Cu$_2$RbCs$_3$P$_2$ in Pm, neutral antisite Cu on the P sublattice (Cu$_{P}$) (10-fold site), 32-atom cell by DD-r²SCANH => calculated widest gap near the Fermi level 1.252 eV, calculated gap between filled and empty levels 1.252 eV
24R-SiC, Se substitutional on C (Se$_{C}$) (site 7 of 8), 3.12% Se by r²SCAN => calculated widest gap near the Fermi level 0.382 eV, calculated gap between filled and empty levels 0.382 eV [measured: undoped SiC (24R, R3m): band gap = 2.73 eV (8 K, exciton energy gap)]
HgNa$_2$Br$_4$ in Cmmm, neutral Na vacancy defect (Vac$_{Na}$), 28-atom cell by HSE => calculated widest gap near the Fermi level 2.853 eV, calculated gap between filled and empty levels 0.000 eV, net spin moment of the cell 1 μB, largest spin moment on one atom 0.116 μB
CsLaTe2 in R3m, Bi substituting for Te (site 1 of 2), 1 in 14 by HSE => calculated widest gap near the Fermi level 1.237 eV, net spin moment of the cell 1 μB, largest spin moment on one atom 0.339 μB
ZnCd$_5$S$_6$ in Pm, In substitutional on Cd (In$_{Cd}$) (site 1 of 5), 1 in 20 by HSE => calculated widest gap near the Fermi level 1.992 eV, calculated gap between filled and empty levels 0.000 eV
2H-MoSe$_2$ by HISS => calculated widest gap near the Fermi level 1.457 eV, calculated gap between filled and empty levels 1.457 eV [measured: band gap = 1.09 eV]
hexagonal GaTe in P63/mmc, Ir substituting for Te, 1 in 16 by HSE06+D3(BJ) => calculated widest gap near the Fermi level 0.835 eV, calculated gap between filled and empty levels 0.000 eV [measured: GaTe (P63/mmc): smallest direct gap = 1.45 eV (film, optical transmission)]
Pt$_4$S$_3$Se$_5$, freestanding sheet by HSE => calculated widest gap near the Fermi level 2.103 eV, calculated gap between filled and empty levels 2.103 eV